At the r2SCAN+D3(BJ) level, ordered MoSSe0.5Te0.5 (Cm) (-2% (100) biaxial strain) shows a volume per atom of 19.6 Å3/atom.
At the GGA-PBEsol level, ordered Mg0.5Cd0.5Al2O4 (F-43m) shows a volume per atom of 10.0 Å3/atom.
According to SevenNet-l3i5 (machine-learned potential), Co2 Cu2 Ni1 Pt1 (P4/mmm) has a volume per atom of 12.2 Å3/atom.
According to PET-OMat-S (machine-learned potential), PdNiSn4 (P4/mmm) (at 2 GPa) has a volume per atom of 21.6 Å3/atom.
According to GGA-PBEsol, TaAs (I41md) (+1.5% uniaxial strain along [001]) has a volume per atom of 17.1 Å3/atom.
At the r²SCAN level, As1 Mg4 N6 P1 (Cm) shows a volume per atom of 11.3 Å3/atom.
At the LDA level, ordered GaP0.8Sb0.2 (Cm) shows a volume per atom of 21.1 Å3/atom.
According to r2SCAN+D4, InAl3AsSb3 (Cm) (+2% biaxial strain in the (001) plane) has a volume per atom of 29.3 Å3/atom.
According to r²SCAN, O8 Sc1 V2 Y1 (I-4) (+0.75% (001) biaxial strain) has a volume per atom of 11.2 Å3/atom.
At the r2SCAN+SOC level, Ag4 Sb1 Sn1 (P4/mmm) (+0.5% (110) biaxial strain) shows a volume per atom of 20.4 Å3/atom.
According to WC, delafossite LaCuO2 (R-3m) (+2% uniaxial strain along [11-20]) has a volume per atom of 17.9 Å3/atom. In the lab, unstrained LaCuO2 (R-3m) shows a volume of 18.10 Å³/atom (diffraction).
According to HSEsol, Al1 N3 Sc2 (P-3m1) (-1% (0001) biaxial strain) has a volume per atom of 10.0 Å3/atom.
At the r²SCAN level, K1 Sc1 Se2 (R3m) shows a volume per atom of 28.8 Å3/atom.
According to LDA, InAlSb2 (R3m) has a volume per atom of 31.0 Å3/atom.
At the r2SCAN+D3(BJ) level, H (P63/mmc) (at 2 GPa) (remark: doubtful: two programs disagree under rVV10) shows a volume per atom of 7.6 Å3/atom.
At the HSE06 level, lithium tetraiodoaluminate (LiAlI4) (I-4) (-1% (100) biaxial strain) shows a volume per atom of 43.1 Å3/atom.